DFT results

With r²SCAN, we obtain for lanthanum tetraboride (LaB4) (space group No. 127) a volume of 11 Å³/atom. Measurements on it find a volume of 11.21 Å³/atom (diffraction).
With r²SCAN, we obtain for palladium ditelluride (PdTe2) (space group No. 164) a volume of 25 Å³/atom. In experiments on it, the volume is 23.90 Å³/atom (113 K, diffraction).
With rev-vdW-DF2, we obtain for cubic lithium iodide a volume of 26 Å³/atom. When LiI (Fm-3m) is measured, the volume is 27.00 Å³/atom (diffraction).
Calculations on cubic BAs (space group F-43m) with r²SCAN yield a volume of 14 Å³/atom. Measurements on it find a volume of 13.63 Å³/atom (diffraction).
Calculations on γ-CuTi-type TiAg with r²SCAN yield a volume of 17 Å³/atom. As measured, TiAg (P4/mmm) has a volume of 17.17 Å³/atom (diffraction).
Calculations on bixbyite lutetia with r2SCAN+D4 yield a volume of 14 Å³/atom. As measured, Lu2O3 (Ia-3) has a volume of 14.04 Å³/atom (diffraction).
Calculations on thallous oxide (Tl2O) (space group No. 166) with r2SCAN+D3 yield a volume of 23 Å³/atom. In the lab, it shows a volume of 22.51 Å³/atom (diffraction).
With B3LYP, we obtain for B20 manganese monosilicide (space group No. 198) a volume of 13 Å³/atom. As measured, it has a volume of 11.82 Å³/atom (diffraction).
With optB86b-vdW, we obtain for monoclinic KClO3 (space group P21/m) a volume of 17 Å³/atom. Experiment gives KClO3 (P21/m) a volume of 17.05 Å³/atom (diffraction).
Calculations on niobium germanide (Nb5Ge3) (space group No. 140) with vdW-DF3-opt2 yield a volume of 17 Å³/atom.
Calculations on FeSi2 (space group Cmce) with vdW-DF2 yield a volume of 13 Å³/atom. Experimentally, FeSi2 (Cmce) has a volume of 12.54 Å³/atom (diffraction).
With RPBE, we obtain for aluminum (Al) a volume of 17 Å³/atom. Experimentally, Al (Fm-3m) has a volume of 16.60 Å³/atom (diffraction).
Calculations on pyrite-type RuS2 (space group Pa-3) with r²SCAN yield a volume of 15 Å³/atom. Measurements on RuS2 (Pa-3) find a volume of 14.72 Å³/atom (diffraction).
Calculations on cubic GaV4S8 with r²SCAN yield a volume of 18 Å³/atom. As measured, it has a volume of 17.34 Å³/atom (diffraction).
With rVV10, we obtain for beta-germanium(IV) sulfide a volume of 26 Å³/atom. Measurements on GeS2 (P21/c) find a volume of 25.78 Å³/atom (diffraction).
Calculations on spinel CdCr2O4 (space group Fd-3m) with HSEsol yield a volume of 11 Å³/atom. Measurements on it find a volume of 11.34 Å³/atom (diffraction).
Calculations on AuCu3-type TmPt3 with LAK yield a volume of 17 Å³/atom. In the lab, it shows a volume of 16.48 Å³/atom (diffraction).
Calculations on bismuth manganese oxide (BiMn2O5) (space group No. 55) with PBE+D3 yield a volume of 12 Å³/atom. Experiment gives BiMn2O5 (Pbam) a volume of 11.59 Å³/atom (diffraction).
Calculations on rubidium silver vanadium sulfide (Rb2AgVS4) (space group No. 70) with r2SCAN+rVV10 yield a volume of 27 Å³/atom. Experimentally, it has a volume of 28.16 Å³/atom (diffraction).
Calculations on trititanic acid (Ti3O5(OH)2) (space group No. 12) with r2SCANh yield a volume of 12 Å³/atom. When it is measured, the volume is 11.31 Å³/atom (300 K, diffraction).
With LAK, we obtain for LiF (space group Fm-3m) a volume of 8 Å³/atom. As measured, it has a volume of 8.17 Å³/atom (diffraction).
With r²SCAN, we obtain for magnesium tantalate (MgTa2O6) (space group No. 136) a volume of 11 Å³/atom. Measurements on it find a volume of 11.38 Å³/atom (diffraction).
With PBEsol, we obtain for Br1 Cu1 Se3 (space group No. 53) a volume of 25 Å³/atom. Experiment gives it a volume of 24.80 Å³/atom (diffraction).
Calculations on potassium copper indium selenide (K2CuIn3Se6) (space group No. 15) with LDA yield a volume of 27 Å³/atom. Measurements on it find a volume of 28.88 Å³/atom (293 K, diffraction).
With PBEsol, we obtain for Mo (space group Im-3m) a volume of 15 Å³/atom. In the lab, it shows a volume of 15.59 Å³/atom (diffraction).
Calculations on beta-SrCN2 (space group R-3m) with MS2 yield a volume of 17 Å³/atom. In the lab, it shows a volume of 17.12 Å³/atom (293 K, diffraction).
Calculations on CaBi2 intermetallic (space group No. 63) with MS2 yield a volume of 30 Å³/atom. Experiment gives it a volume of 30.82 Å³/atom (diffraction).
With BEEF-vdW, we obtain for L12 ThRh3 a volume of 18 Å³/atom. Measurements on ThRh3 (Pm-3m) find a volume of 17.73 Å³/atom (diffraction).
With PBE+D3, we obtain for cesium silver fluoride (Cs2AgF4) (space group No. 64) a volume of 22 Å³/atom. As measured, Cs2AgF4 (I4/mmm) has a volume of 21.27 Å³/atom (diffraction).
With MS2, we obtain for antifluorite potassium telluride a volume of 45 Å³/atom. In experiments on K2Te (Fm-3m), the volume is 46.50 Å³/atom (diffraction).
With revTPSS, we obtain for OsAl2 (space group I4/mmm) a volume of 14 Å³/atom.
With r²SCAN, we obtain for orthorhombic antimony triselenide a volume of 29 Å³/atom. Experiment gives it a volume of 27.09 Å³/atom (diffraction).